Calculated properties

We ran r²SCAN on diamond cubic elemental silicon and found that its incompressibility is 98 GPa. Measurements on it find a bulk modulus of 98 GPa (cubic diamond, 298 K).

We ran PET-OMat-S (machine-learned potential) on fluorite-type Al2Cu [Fm-3m] and found that its incompressibility is 95 GPa. In the lab, Al2Cu (I4/mcm) shows a bulk modulus of 117 GPa (powder, equation of state fit).

When 1T-TiSSe [P3m1] is calculated with r2SCAN+D3(BJ), the incompressibility is 41 GPa.

We ran SevenNet-0 (machine-learned potential) on MgTiO₃ (magnesium titanium trioxide) [No. 167] and found that its incompressibility is 190 GPa. In experiments on MgTiO3 (R-3), the bulk modulus is 161 GPa (single crystal, high-pressure single-crystal X-ray diffraction).

We ran rigid-ion Morse (force field) on MgCo₂O₃ [No. 36] and found that its incompressibility is 117 GPa.

When Sn2GeSi5 [Cm] is calculated with GFN1-xTB (tight binding), the incompressibility is 52 GPa.

We ran PBEsol on Al₃PAs₂ [No. 156] (keeping the Ga₃PAs₂ lattice) and found that its incompressibility is 81 GPa.

We ran PBEsol on GaAl₄N₅ [No. 160] and found that its incompressibility is 198 GPa.

We ran PET-OMat-S (machine-learned potential) on MgLiBi [No. 129] and found that its incompressibility is 36 GPa.

We ran PET-OMAD-S (machine-learned potential) on Li₇NbO₆ [No. 146] and found that its incompressibility is 95 GPa.

When InGa₃Al₂N₆ [No. 115] is calculated with PBE, the incompressibility is 169 GPa.

When Al₄Sb₃As [No. 215] is calculated with PBE, the incompressibility is 53 GPa.

When AgInPBr [No. 10] is calculated with PET-OMAD-S (machine-learned potential), the incompressibility is 61 GPa.

When MgZnGe₂O₆ [No. 146] is calculated with rigid-ion Morse (force field), the incompressibility is 189 GPa.

When ScCu₂GaO₄ [No. 12] is calculated with PBEsol, the incompressibility is 154 GPa.

We ran PET-OMat-S (machine-learned potential) on HgZn₄Te₅ [No. 82] and found that its incompressibility is 41 GPa.

We ran PET-OMat-S (machine-learned potential) on Y₂Re₄SnGeC₂ [No. 38] and found that its incompressibility is 176 GPa.

When rock-salt stannous selenide is calculated with PBEsol, the incompressibility is 57 GPa. Experimentally, SnSe (Pnma) has a bulk modulus of 31 GPa (isothermal).

We ran PBEsol on S (elemental sulfur) [No. 221] and found that its incompressibility is 99 GPa. Experiment gives S (orthorhombic, Fddd) a bulk modulus of 7.7 GPa.

We ran MACE-MPA-0 (machine-learned potential) on HfVS₄ [No. 7] and found that its incompressibility is 49 GPa.

When Ga₆AlAs₆Sb [No. 8] is calculated with PET-OMat-S (machine-learned potential), the incompressibility is 57 GPa.

When Ga₄TeSe₂S [No. 156] is calculated with PBE+D3(BJ), the incompressibility is 31 GPa.

We ran PBEsol on ScF3 [Pm-3m] and found that its incompressibility is 98 GPa. Experimentally, ScF3 (Pm-3m) has a bulk modulus of 60 GPa (powder, high-pressure diffraction in silicone oil).

We ran PET-OMAD-S (machine-learned potential) on GaBAsSb [No. 71] and found that its incompressibility is 82 GPa.